First-principles data

In4N2AsSb (Pmm2), neutral Sb vacancy, 32-atom cell
functional: PBEsol+D3
electronic density of states near the Fermi level (within about 0.4 eV): 0.233 states/eV per atom

tetragonal DyFeSi (P4/nmm)
functional: HSEsol
net magnetization: 1.8 Bohr magnetons per atom
measured: saturation moment per atom = 1.73 μB (PbFCl type)

orthorhombic TaTi$_3$C$_4$ (Cmmm), Sc$_\text{Ti}$ (site 1 of 2), substituted fraction x = 1/12
functional: vdW-DF2
electronic density of states near the Fermi level (within about 0.4 eV): 0.221 states/eV per atom

orthorhombic CuInTe$_2$ (Pmn2$_1$), Cu$_\text{Te}^{0}$ (next to 3 Cu and 1 In), 32-atom supercell
functional: HSE06
theoretical widest band gap in the vicinity of the Fermi level: 0.491 eV
theoretical ε(lowest unoccupied) − ε(highest occupied): 0.000 eV
measured: undoped CuInTe2 (I-42d): band gap = 0.95 eV

trigonal TaMo$_3$SSe$_7$ (P3m1)
functional: r2SCAN+rVV10
electronic density of states near the Fermi level (within about 0.4 eV): 0.202 states/eV per atom

tetragonal Mg$_2$MnIr$_5$B$_2$ (P4/mbm), Mn$_\text{Mg}^{0}$, 40-atom supercell
functional: HSE06
remark: not the ground state
electronic density of states near the Fermi level (within about 0.4 eV): 0.255 states/eV per atom
spin polarisation near the Fermi level: 9.03 %
net spin magnetisation per cell: 20.31 Bohr magnetons
maximum local spin moment: 4.334 Bohr magnetons

Sc7Ge2Te2 (Imm2)
functional: PET-OMat-S (machine-learned potential)
ΔE$_f$: -0.8 eV per atom

tetragonal CaMg$_6$VO$_8$ (P4/mmm), Va$_\text{Mg}^{0}$ (site 1 of 3), 32-atom supercell
functional: SCAN0
remark: doubtful
theoretical widest band gap in the vicinity of the Fermi level: 3.694 eV
theoretical ε(lowest unoccupied) − ε(highest occupied): 3.694 eV

cubic MgTiIrAl (1 1 0) surface (F$\bar{4}$3m), slab thickness = 4.4 Å
functional: r2SCAN
E$_{surf}$: 1.7 J m⁻²

cubic Co$_8$N (1 1 1) surface (Fm$\bar{3}$m), slab thickness = 16.4 Å
functional: MACE-MPA-0 (machine-learned potential)
E$_{surf}$: 2.4 J m⁻²

Ag2 Cu1 Se4 Sn1 (I-42m)
functional: PBEsol
remark: without LO-TO splitting
top zone-centre optical mode: 209 cm-1

orthorhombic GaSBr (Pmn2$_1$)
functional: LDA
volume: 24 Å³ per atom

monoclinic SnTiNb$_2$S$_8$ (Cm)
functional: rVV10
volume: 21 Å³ per atom

monoclinic SnGe$_3$ (Cm), P$_\text{Ge}$ (site 4 of 12), substituted fraction x = 1/36
functional: r2SCAN+SOC
remark: doubtful: it includes the strain energy of another functional's geometry
energy of substitution: 0.7 eV

orthorhombic MgHgTe$_2$ (Pmn2$_1$), Cd$_\text{Hg}$, substituted fraction x = 1/8
functional: r2SCAN
energy of substitution: -0.8 eV

LiI (Fm-3m), (110) surface, 6.3 Å film
functional: r2SCAN
VBM depth below vacuum: 5.8 eV
measured: LiI (Fm-3m): ionisation energy = 7.3 eV (photoemission threshold)

CuGeAsS (R3m), (11-20) surface, 7.6 Å film
functional: HSE12s
E$_{vac}$ − E$_{CBM}$: 4.6 eV

4H-SnS$_2$ (P6$_3$mc), Zn$_\text{Sn}$, substituted fraction x = 1/8
functional: r2SCAN+rVV10
energy of substitution: 2.2 eV

wolframite-type ScTaO4 (P2/c)
functional: TASK
50th-percentile optical transition energy: 9.068 eV

Nb$_3$WSe$_8$, W$_\text{Nb}^{0}$ (site 3 of 3) in a sheet, 36-atom supercell
functional: TM
WF: 5.5 eV

Hf3ZrN3 (R3m), C substituting for N (site 3 of 3), 1 in 12
functional: BEEF-vdW
electronic density of states near the Fermi level (within about 0.4 eV): 0.445 states/eV per atom

orthorhombic Sn$_2$PbCdTe$_4$ (Cmmm)
functional: PBEsol
volume: 30 Å³ per atom

tetragonal Mg$_5$Rh$_4$Pt (1 1 0) surface (P4/mmm), slab thickness = 6.6 Å
functional: HSE06
electronic density of states near the Fermi level (within about 0.2 eV): 0.573 states/eV per atom

MgHf4In5 (P4/mmm), neutral Hf vacancy (site 2 of 2), 40-atom cell, from the pure elements
functional: SevenNet-0 (machine-learned potential)
defect formation enthalpy ΔH$_f$: 1.2 eV